Computed values

formula	method	remark	maximum zone-center phonon frequency (no LO-TO splitting) [cm⁻¹]	experimental value
wurtzite gallium arsenide	PET-OMAD-S+D3(BJ) (machine-learned potential)	without LO-TO splitting	266	GaAs (P63mc): highest zone-centre phonon 267 cm⁻¹ (nanostructure, Raman scattering at room temperature)